Pt3Fe (space group No. 139), -0.75% biaxial strain in the (001) plane by r²SCAN+rVV10 → magnetic moment 1.06 Bohr magnetons per atom; vs measured: unstrained Fe0.25Pt0.75 (alloy, Fm-3m): saturation moment per atom = 0.94 μB (4.2 K, magnetization)
HfO (space group No. 189) by LAK (remark: doubtful: so small a gap may close between the k-points) → calculated band gap Eg 0.10 eV
Pt2V2S6TeSe (space group No. 1), no spin by rVV10 → average DOS within approximately ±0.4 eV of the Fermi level 0.579 states/eV per atom, total energy referenced to the ferromagnetically initialised calculation 102.0 meV per V atom
Cu2ZnTiSe4 (space group I-42m) by vdW-DF-cx → lowest q = 0 optical phonon frequency ν_opt (minus sign if imaginary) 40.08 cm^-1
ZrCe2O6 (space group No. 164) by GGA-PBEsol (remark: doubtful) → direction-averaged hole mass mh (harmonic mean) 2.160 m_e
AgLa4S7 (space group No. 12) by WC → calculated band gap Eg 0.00 eV
C4H12F4O2Se2Sn2 (space group No. 2), -2.4% uniaxial strain along [100] by HSE06+BSE → binding energy of the lowest zero-momentum exciton 1.667 eV, E_opt (first bright exciton) 3.365 eV, RI at 589 nm (incl. excitons) 1.939
PbMg7 (space group No. 187) by SCAN → V/N 22.9 Å³ per atom